Simulation summary

1. MnPt3 (space group P63/mmc), (0001) surface, 4.5 Å film: DFT-PBEsol surface energy σ 1.9 J m-2
2. ZrOTe (space group P4/nmm), sheet, 2 layers: mTASK calculated energy gap 1.4 eV
3. Sn$_3$TaSSe$_7$ (space group Pm, #6), 2D sheet, 1 monolayer: r2SCAN+D3(BJ) DOS near E$_F$ (about ±0.2 eV) 0.148 states/eV per atom
4. Sn$_2$Pd$_3$Au$_2$ (space group C2/m, #12), (001) surface plane, thickness t = 13.1 Å: OFR2 E$_{vac}$ − E$_F$ 4.5 eV
5. CuPt$_7$ (space group Fm$\bar{3}$m, #225): AM05 DOS near E$_F$ (about ±0.4 eV) 1.206 states/eV per atom
6. TiCr2 (space group Fd-3m): TM DOS near E$_F$ (about ±0.4 eV) 0.647 states/eV per atom
7. CdCl2-type cobalt chloride: DFT (LDA) cell volume per atom 18 Å3/atom [experiment: volume 21.09 Å³/atom (diffraction)]
8. K3V5O14 (space group P31m), N substituting for O (site 1 of 4), 1 in 28: r2SCAN0 calculated energy gap between occupied and unoccupied states 2.371 eV, net spin magnetisation per cell 1 Bohr magnetons, maximum local spin moment 0.710 Bohr magnetons
9. LaTaN2O (space group Pbcm), (010) surface, 5.6 Å film: SevenNet-l3i5 (machine-learned potential) surface energy σ 1.0 J m-2
10. Ga$_3$AuSc$_4$ (space group P4/mmm, #123), $\mathrm{Li_{Au}}$, 1 out of 4: r2SCAN+SOC DOS near E$_F$ (about ±0.4 eV) 0.559 states/eV per atom
11. TiPt2 (space group Immm), (010) surface, 11.3 Å film: DFT-r2SCAN E$_{vac}$ − E$_F$ 4.5 eV
12. La3Pd2Sn4 (space group C2/m), (010) surface, 4.7 Å film: SOGGA (remark: doubtful: it includes the strain energy of another functional's geometry) surface energy σ 1.0 J m-2
13. Fe3Ni2 (space group Pmna), (100) surface, 8.0 Å film: BEEF-vdW calculated energy gap 0.0 eV
14. ReCr2O6 (space group P42/mnm), (100) surface, 9.0 Å film: DFT-PBEsol maximum local spin moment 2.261 Bohr magnetons
15. Hf2PdCu2 (space group P4/mbm), (100) surface, 10.2 Å film: DFT-r2SCAN average nearest-neighbor distance ⟨d$_{NN}$⟩ 2.565 Å, slab thickness d between the centres of the outermost atoms 8.754 Å, shortest interatomic distance 2.425 Å
16. TiPd4Al3 (space group R-3m): DFT-HSE06 calculated energy gap 0.0 eV